With PET-OMat-S (machine-learned potential), we obtain for Al1 B3 In2 P6 (P-6) (remark: doubtful: it includes the strain energy of another functional's geometry) a formation energy of 0.23 eV per atom.
Calculations on Hf1 La2 Mn1 O6 (P4/mmm) with PBEsol yield a formation energy of -2.99 eV per atom.
With SCAN, we obtain for La1 S3 Y1 (P3m1) (remark: doubtful: it includes the strain energy of another functional's geometry) a formation energy of -2.38 eV per atom.
With r²SCAN, we obtain for O2 Rh1 (Fm-3m) (remark: doubtful: it includes the strain energy of another functional's geometry) a formation energy of -0.66 eV per atom. In experiments on O2 Rh1 (P42/mnm), the formation enthalpy is -245 kJ/mol (extrapolated from measurements at 850 to 1,050 K, at 298 K, from a solid-state electrochemical cell's emf).
With PET-MAD-S 1.6 (machine-learned potential), we obtain for Cl6 Na2 Ti1 (Fm-3m) a formation energy of -1.88 eV per atom.
Calculations on C1 Si1 (P6_3/mmc) with LDA (remark: doubtful: it includes the strain energy of another functional's geometry) yield a formation energy of 0.52 eV per atom. Experiment gives C1 Si1 (phase not stated) a formation enthalpy of -15 kcal/mol (298 K).
With r2SCAN+rVV10, we obtain for ordered Hf0.25Ti0.75Si2 (Amm2) (remark: doubtful: it includes the strain energy of another functional's geometry) a formation energy of -0.57 eV per atom.
With rev-vdW-DF2, we obtain for F6 Pb2 Zn1 (Immm) a formation energy of -2.37 eV per atom.
With PET-OMAD-S (machine-learned potential), we obtain for Li3 P1 S2 Se2 (P2_1) a formation energy of -0.84 eV per atom.
Calculations on Au2 Bi2 Sb1 Sn1 (Pmm2) with PW91 (remark: doubtful: it includes the strain energy of another functional's geometry) yield a formation energy of -0.03 eV per atom.
Calculations on Ga1 Nb1 O7 Sr3 (I4mm) with SevenNet-l3i5 (machine-learned potential) yield a formation energy of -2.64 eV per atom.
With PET-OMat-S (machine-learned potential), we obtain for La1 Ni2 S6 Sr1 (Fm-3m) a formation energy of -0.91 eV per atom.
With PBE+D3(BJ), we obtain for Cd1 F1 Hg1 P1 (P-6m2) a formation energy of -0.63 eV per atom.
With PBE, we obtain for Al1 O3 Sc1 (R32) a formation energy of -3.17 eV per atom.
Calculations on fcc CrH2 with r²SCAN (remark: not the ground state; doubtful) yield a formation energy of 0.00 eV per atom.
With SevenNet-l3i5 (machine-learned potential), we obtain for Li2TaNbO6 (R-3) a formation energy of -2.57 eV per atom.
With PBE, we obtain for rock-salt LiCl (Fm-3m) a formation energy of -1.84 eV per atom. Measurements on LiCl (Fm-3m) find a formation enthalpy of -408.8 kJ/mol (cubic, 298 K).
With r²SCAN, we obtain for Ge1 S1 Sn1 Te1 (P4/mmm) a formation energy of -0.04 eV per atom.
Calculations on Ba1 O3 Sn1 (Imma) (started as Pnma) with PBEsol yield a formation energy of -2.30 eV per atom.
With PET-MAD-S 1.6 (machine-learned potential), we obtain for Rb2Pd3S4 (Fddd) a formation energy of -0.89 eV per atom.
Calculations on TaInS2 (P63/mmc) with PET-OMat-S (machine-learned potential) yield a formation energy of -0.88 eV per atom.
With MACE-MPA-0 (machine-learned potential), we obtain for Ge1 O8 Si2 Sn1 (Pmmm) a formation energy of -2.19 eV per atom.
Calculations on cubic perovskite CsGeI3 with r²SCAN yield a formation energy of -1.07 eV per atom.
Calculations on Cd1 O3 Sn1 (C2/m) with PBE (remark: doubtful: it includes the strain energy of another functional's geometry) yield a formation energy of -1.19 eV per atom.
With PBEsol, we obtain for Cl1 F1 Na2 (P4/mmm) a formation energy of -2.15 eV per atom.
Calculations on an atomically thin sheet of Bi2 Te3 with LDA yield a formation energy of -0.14 eV per atom.
With PET-OMat-S (machine-learned potential), we obtain for Si6 Sn5 (C2/c) a formation energy of 0.33 eV per atom.
Calculations on C2 Ge2 Pb5 Sn1 (R3m) with rSCAN (remark: doubtful: it includes the strain energy of another functional's geometry) yield a formation energy of 0.85 eV per atom.
Calculations on N1 V1 (P4/nmm) with PET-MAD-S 1.6 (machine-learned potential) yield a formation energy of -1.20 eV per atom. As measured, N1 V1 (B1, Fm-3m) has a formation enthalpy of -217.3 kJ/mol.
With rev-vdW-DF2, we obtain for Mo1 Se1 Ta1 Te3 (P-3m1) a formation energy of -0.35 eV per atom.
Calculations on Cd5 S3 Se1 Te1 (Imm2) with PET-OMat-S+D3(BJ) (machine-learned potential) yield a formation energy of -0.57 eV per atom.
Calculations on C15 ZrZn2 (Fd-3m) with SevenNet-l3i5 (machine-learned potential) yield a formation energy of -0.29 eV per atom. Measurements on it find a formation enthalpy of -148 kJ/mol (298 K).